PtNi2Si2 (P4/mbm) / PBEsol / formation energy -0.58 eV per atom
ZnZrSi (P-6m2) / OFR2 / formation energy -0.56 eV per atom
Mn3MgSeTe3 (C2) / LDA / formation energy -0.04 eV per atom
ZrHfGa6 (P4/mmm) / r2SCAN / formation energy -0.42 eV per atom
BaSiCl4F2 (I4/mmm) / PET-MAD-S 1.6+D3(BJ) (machine-learned potential) / formation energy -2.44 eV per atom
BaMoSbO6 (P312) / r2SCAN / formation energy -2.20 eV per atom
Pd2W (I4/mmm) / optB88-vdW (remark: doubtful: it includes the strain energy of another functional's geometry) / formation energy 0.08 eV per atom
InGa3P2Bi2 (P-4m2) / HSE06 (remark: doubtful: it includes the strain energy of another functional's geometry) / formation energy -0.13 eV per atom
GaZn2CuS4 (I-4) / r2SCAN / formation energy -0.86 eV per atom
In3Al3Ni2Co4 (I4/mmm) / HSE06 (remark: doubtful) / formation energy -0.23 eV per atom
Zn3Ag6AuCd2 (C2/m) / HSE06 / formation energy -0.06 eV per atom
Ag3Sb (Pmmn) / r2SCAN / formation energy 0.04 eV per atom; vs experiment: formation enthalpy = 1.13 kJ/mol (powder, EMF of galvanic cells)